DFT results

chalcopyrite silver aluminum sulfide, +4.5% shear strain between [110] and [001] by GGA-PBEsol => calculated minimum direct band gap 1.812 eV; vs expt.: unstrained AgAlS2 (I-42d): band gap 3.13 eV (single crystal, room-temperature gap)
Cu$_{2}$S$_{4}$SiSr (space group P$\bar{4}$2c, tetragonal) by mBEEF => calculated minimum direct band gap 1.331 eV; vs expt.: Cu2S4SiSr (P31): smallest direct gap 3.4 eV (powder, diffuse reflectance)
Cu$_{3}$La$_{3}$Sb$_{4}$ (space group I$\bar{4}$3d, cubic), at 6 GPa by r²SCAN => calculated minimum direct band gap 0.485 eV
sodium pyrosilicate (space group P2/c, monoclinic), +2% biaxial strain in the (001) plane by evGW0@PBEsol => calculated minimum direct band gap 6.461 eV
LiLuS$_{2}$ (space group R$\bar{3}$m, rhombohedral), -3% biaxial strain in the (0001) plane by HSE => calculated minimum direct band gap 4.001 eV, harmonic mean of the directional hole effective masses 0.504 m0, E$_{strain}$ 17.19 meV atom⁻¹, mean in-plane stress σ$_{∥}$ (positive = tensile) -4.935 GPa
silver thiophosphate (space group I$\bar{4}$2m, tetragonal), -2% biaxial strain in the (001) plane by GW (G0W0@HSE06) => calculated minimum direct band gap 2.762 eV; vs expt.: unstrained Ag3PS4 (Pmn21): band gap 2.43 eV (powder, diffuse reflectance)
PtS$_{8}$Sn$_{3}$ (space group P$\bar{3}$m1, trigonal) by vdW-DF2 => calculated minimum direct band gap 1.052 eV
P2-sodium cobalt oxide (space group P6$_{3}$/mmc, hexagonal) by DSH => calculated minimum direct band gap 5.793 eV
Ge$_{4}$SSeSn$_{4}$Te$_{6}$ (space group P$\bar{1}$, triclinic) by HSE => calculated minimum direct band gap 0.434 eV
PdSBr (space group C2/m), -1.5% biaxial strain in the (001) plane by HSE12 => calculated minimum direct band gap 2.131 eV
orthorhombic beryllium silicon nitride (space group Pna2$_{1}$, orthorhombic) by HSEsol => calculated minimum direct band gap 6.550 eV
C$_{2}$H$_{8}$CdN$_{2}$O$_{4}$Te$_{2}$ (space group P2$_{1}$/c, monoclinic), at 8 GPa by rVV10 (remark: doubtful: the cell isn't fully relaxed) => calculated minimum direct band gap 1.767 eV
Cu3AgTiTe4 (space group I222), -1.6% biaxial strain in the (001) plane by ωB97X => calculated minimum direct band gap 5.723 eV
Mo$_{2}$ReTe$_{8}$V (space group Imm2, orthorhombic), +2% biaxial strain in the (010) plane by evGW@r²SCAN => calculated minimum direct band gap 1.082 eV
barium magnesium tantalate (space group P$\bar{3}$m1, trigonal), at 9 GPa by HISS => calculated minimum direct band gap 5.910 eV
C$_{2}$H$_{6}$Cl$_{2}$SO (space group P2$_{1}$, monoclinic), at 2 GPa by HSE06+D3(BJ) => calculated minimum direct band gap 3.724 eV